DFT results

RbPSe3 (#71) by MACE-MPA-0 (machine-learned potential) → volume 33.7 A^3/atom; vs expt.: RbPSe3 (P3121): volume = 29.22 Å³/atom (100 K, diffraction)
In2AlBP4 (#38) by GGA-PBEsol → lowest ω_opt(Γ) (< 0 if imaginary) 53.24 cm^-1
Ag2ZnSnTe4 (#121) by GGA-PBEsol → G_VRH 14.74 GPa, Hill-averaged Young's modulus 40.02 GPa, elastic stiffness coefficient c11 58.02 GPa, elastic stiffness coefficient c12 39.90 GPa, elastic stiffness coefficient c13 41.01 GPa, elastic stiffness coefficient c33 60.48 GPa
CsRbGeBr4 (#107), +2% biaxial (110) strain at constant perpendicular cell length by r²SCAN → strain energy per atom 3.502 meV atom⁻¹, mean biaxial stress (tension positive) 0.696 GPa
MgCdZn2S4 (#156) by GGA-PBEsol → static refractive index n(0) averaged over directions 2.365
CoAu2CuSn2 (#71), -1.5% uniaxial deformation along [100] by AM05 (remark: not the ground state) → DOS near EF (about ±0.2 eV) 0.628 states/eV per atom, spin polarization P close to the Fermi level -31.63 %, largest on-site spin moment 0.795 μ_B
In3SbSeS (#63) by WC (remark: doubtful: it includes the strain energy of another functional's geometry) → ΔE_mix vs. I4/mmm In3SbSe2 and I4/mmm In3SbS2 0.133 meV atom⁻¹
chalcopyrite ZnGeN2 by BEEF-vdW → volume 11.9 A^3/atom; vs expt.: ZnGeN2 (Pna21): volume = 11.40 Å³/atom (diffraction)
Ba3Bi2O8 (#166) by r²SCAN (remark: without LO-TO splitting) → highest phonon wavenumber at q = 0 (without LO–TO splitting) 685 cm^-1
AcCuF6 (#12), at 10 GPa by HISS → calculated electronic band gap 5.00 eV
Ba2GaBiO6 (#225) by GGA-PBEsol → ΔHf -2.07 eV per atom
Sn2ZnO3 (#11) by GGA-PBEsol → average ε∞ 6.924, static refractive index n(0) averaged over directions 2.631
Tl2PbI4 (C2/m) by PET-OMat-S (machine-learned potential) → volume 45.8 A^3/atom
La3RuZn2 (#123), biaxial ε∥ = -1.6%, (001) plane by GGA-PBEsol → lowest ω_opt(Γ) (< 0 if imaginary) 44.10 cm^-1
Zr6Ta3Ir2Rh (#65), biaxial ε∥ = +2.25%, (100) plane by optB88-vdW → DOS near EF (about ±0.4 eV) 0.903 states/eV per atom
Zn4SiGe3N8 (P1) by r²SCAN → volume 11.1 A^3/atom
TiNbGa2As2 (#99) by HSE → calculated electronic band gap 0.00 eV
ZrVWSi6 (#42) by optB88-vdW → DOS near EF (about ±0.2 eV) 0.261 states/eV per atom
LaTiP2 (#166), constrained to the LaScP2 lattice by HSE → DOS near EF (about ±0.2 eV) 0.434 states/eV per atom
InAsO2 (#166), constrained to the InScO2 lattice by r²SCAN-L → DOS near EF (about ±0.2 eV) 0.176 states/eV per atom, mean carrier speed at the Fermi energy 9.084 10⁵ m/s
HfBi2 (#129) by GGA-PBEsol → volume 26.3 A^3/atom
1T-VTe2 by r²SCAN+D3(BJ)+SOC → total magnetic moment per atom 0.43 Bohr magnetons per atom
Ga3AlPAs3 (#156) by SCAN+rVV10 → volume 22.0 A^3/atom
Ga2AlAsSb2 (Imm2) by HSE → calculated electronic band gap 1.28 eV
Ba3MgO4 (#221) by HSE → calculated electronic band gap 1.77 eV
RbScO2 (#194), +2% uniaxial deformation along [1-100], cell otherwise fixed by GGA-PBEsol (remark: without LO-TO splitting) → highest phonon wavenumber at q = 0 (without LO–TO splitting) 572 cm^-1
Ti5In (#189), biaxial ε∥ = -1%, (0001) plane by MGGAC → DOS near EF (about ±0.2 eV) 0.714 states/eV per atom
PtPdAgSi (#99) by HSE → DOS near EF (about ±0.2 eV) 0.210 states/eV per atom, mean carrier speed at the Fermi energy 9.657 10⁵ m/s
Pt7Au (#225) by GGA-PBEsol → DOS near EF (about ±0.2 eV) 1.437 states/eV per atom, G_VRH 65.25 GPa, Hill-averaged Young's modulus 181.3 GPa, elastic stiffness coefficient c11 326.3 GPa, elastic stiffness coefficient c12 245.6 GPa, elastic stiffness coefficient c44 90.02 GPa
VAu (P4/nmm), at 4 GPa by DFT-LDA → DOS near EF (about ±0.2 eV) 1.356 states/eV per atom, mean carrier speed at the Fermi energy 2.055 10⁵ m/s, spin polarization P close to the Fermi level 5.20 %, largest on-site spin moment 0.229 μ_B
CuAgIn (#9) by r²SCAN+rVV10 → volume 16.9 A^3/atom
Na2LiInI4 (#139) by GGA-PBEsol → elastic stiffness coefficient c13 7.94 GPa, elastic stiffness coefficient c33 42.90 GPa, elastic stiffness coefficient c44 5.89 GPa, ν_VRH 0.292, polycrystalline longitudinal sound velocity 2.649 km s⁻¹, shear sound speed (polycrystalline) 1.435 km s⁻¹